According to HSE06, PbSiO4 (Pmn21) has a calculated electronic band gap of 1.76 eV.
At the revPBE+D3(BJ) level, the (110) face of fluorite-type LaH2 (5.9 Å film) shows a surface energy σ of 1.22 J/m2.
At the PBEsol level, the (111) face of Fe3Ge (Pm-3m) (6.2 Å film) (remark: doubtful) shows a density of states N(E) averaged over approximately E_F ± 0.2 eV of 0.653 states/eV per atom and a spin polarization around the Fermi energy of -23.70 %.
At the PBE+D3 level, the (010) surface of GaAlNP (Cm) (8.7 Å film) shows an IP of 4.80 eV.
At the revPBE level, Cr3Si (Pm-3n) shows a density of states N(E) averaged over approximately E_F ± 0.4 eV of 0.719 states/eV per atom.
At the PET-OMat-S (machine-learned potential) level, Cd3Zn2S4Te (I-4m2) shows a volume per atom of 25.4 Å³/atom.
According to LDA, an As dopant on a Si site (AsSi) (next to 5 Si and 5 Ti) in Ti2GeSi3 (C2) (5.56% As) has a density of states N(E) averaged over approximately E_F ± 0.4 eV of 0.348 states/eV per atom.
At the PBE+D3 level, the (100) face of KC (Immm) (7.0 Å film) shows an EA of 0.92 eV.
At the r2SCAN level, the (001) face of Pt2Mo-type Ni2V (Immm) (11.3 Å film) shows a density of states N(E) averaged over approximately E_F ± 0.2 eV of 1.162 states/eV per atom.
In experiments on SiO2 (amorphous), the ionisation energy is 9.4 eV. According to PBE, the (110) face of β-cristobalite SiO2 (I-42d) (7.1 Å film) has an IP of 8.05 eV.
According to PBE, a Sr dopant on a Rb site (SrRb) in Zn4RbAs3 (P4/mmm) (1 in 4) has a lattice parameter a of 4.250 Å, a lattice constant c of 10.03 Å, a mean dopant–neighbour distance over the 20 closest atoms of 3.909 Å and a relative variation of the volume per atom of -2.948 %.
According to PBE, the (010) surface of NbVO5 (Cm) (7.4 Å film) (remark: doubtful: it includes the strain energy of another functional's geometry) has a surface energy σ of 0.36 J/m2.
At the PBEsol level, Cd6SeTe5 (Cm) shows a mean bond length at the Cd site for 4-fold coordination of 2.784 Å.
At the PBEsol level, a Hf dopant on a Nb site (HfNb) in NbTiC2 (R-3m) (1 in 7) shows a density of states N(E) averaged over approximately E_F ± 0.4 eV of 0.293 states/eV per atom.
Experiment gives AlN (P63mc) a volume of 10.43 Å³/atom (diffraction). According to RPBE, AlN (Fm-3m) has a volume per atom of 8.6 Å³/atom.
Experiment gives C (graphite, P63/mmc) a vacancy formation energy of 7 eV. According to AIREBO (force field), a neutral lattice vacancy (VC) in C (I4_1/amd) (under -1% of biaxial strain in the (001) plane, 32-atom cell, from the pure elements) has a formation energy of 7.06 eV.
According to PBEsol, a (10-10) film of Sn2CuAu (about 7 Å thick, with Bi for the outermost Sn) (remark: doubtful) has a density of states N(E) averaged over approximately E_F ± 0.2 eV of 0.347 states/eV per atom.
At the PBE level, HfSi2N4 (Cc) (remark: doubtful: it includes the strain energy of another functional's geometry) shows a ΔE_f of -1.01 eV per atom.
According to PBEsol+D3(BJ), a sheet of HgCd2Cl6 (C2/m) (1 layer) has an EA of 4.79 eV.
At the PBE+D3(BJ) level, a sheet of InGaSe2 (R3m) (2 layers) (remark: doubtful) shows an IP of 5.74 eV.
According to BLYP, the (001) surface of rock-salt ScC (Fm-3m) (4.6 Å film) has a work function φ of 3.98 eV.
At the r²SCAN+rVV10 level, GeCr2SiTe6 (R3) shows a magnetic moment per atom of 0.60 μ_B/atom.
According to PBE, the (101) face of AlZn2Ni3 (P4/mmm) (10.7 Å film) has a density of states N(E) averaged over approximately E_F ± 0.2 eV of 0.499 states/eV per atom.
At the r2SCAN level, L10 MnNi shows a density of states N(E) averaged over approximately E_F ± 0.4 eV of 0.411 states/eV per atom, a spin polarization around the Fermi energy of -26.93 % and a highest spin moment of any atom of 3.819 μ_B.